DFT results

Formula & Symmetry & Case & experiment & Functional & Effective mass of electrons [mₑ] \\
\hline
MgMnSeS & Pna21 & - & - & DFT-r2SCAN & 2.05 \\
2H-LiNbS$_2$ & P6$_3$/mmc & carriers: both & - & HSE06 with spin-orbit coupling where it matters & 0.56 \\
SrGa$_2$P$_2$ & P6$_3$/mmc & - & - & r²SCAN+rVV10 & 0.34 \\
antimony telluroiodide & R3m & - & - & r²SCAN+rVV10 & 0.37 \\
Hg$_2$InSe$_3$I & C2/m & - & - & r²SCAN+rVV10 & 0.13 \\
cadmium aluminum selenide & Fd$\bar{3}$m & - & - & DFT-r2SCAN & 0.13 \\
manganese phosphorus triselenide & R$\bar{3}$ & - & - & r²SCAN+rVV10 & 1.08 \\
Ba$_2$ThPoO$_6$ & R$\bar{3}$ & - & - & DFT-r2SCAN & 1.04 \\
TlBiMo$_2$O$_8$ & I222 & - & - & DFT-r2SCAN & 1.13 \\
NaCl-type manganese telluride & - & - & - & r²SCAN+rVV10 & 0.29 \\
bismuth metasilicate & Aem2 & - & - & DFT-r2SCAN & 0.48 \\
TlCuI$_2$ & I$\bar{4}$m2 & - & - & r²SCAN+rVV10 & 0.51 \\
HfSeIBr & Pnma & - & - & r²SCAN+rVV10 & 0.86 \\
InSCl & Pmmn & - & - & r²SCAN+rVV10 & 0.39 \\
CsAuO$_2$ & Cmcm & - & - & DFT-r2SCAN & 2.09 \\
zinc gallium selenide & C2/m & - & - & DFT-r2SCAN & 0.55 \\
AgCuGa$_2$Se$_4$ & I$\bar{4}$ & - & - & DFT-r2SCAN & 0.10 \\
lithium iron nitride & Ibam & - & - & DFT-r2SCAN & 4.69 \\
CaCu$_2$SiSe$_4$ & I222 & - & - & DFT-r2SCAN & 0.40 \\
CuI & P-3m1 & - & CuI (F-43m): electron mass = 0.3 m_e (quoted handbook value) & r²SCAN+rVV10 & 0.25 \\
Ag2GaSe2I & Cc & - & - & r²SCAN+rVV10 & 0.14 \\
Tl$_2$LaI$_5$ & P2$_1$/m & - & - & r²SCAN+rVV10 & 6.51 \\
ordered CsHg$_{0.5}$Cd$_{0.5}$Cl$_3$ & Fm$\bar{3}$m & - & - & r²SCAN+rVV10 & 0.23 \\
Sr$_8$TiSn$_3$O$_{16}$ & Immm & - & - & DFT-r2SCAN & 3.90 \\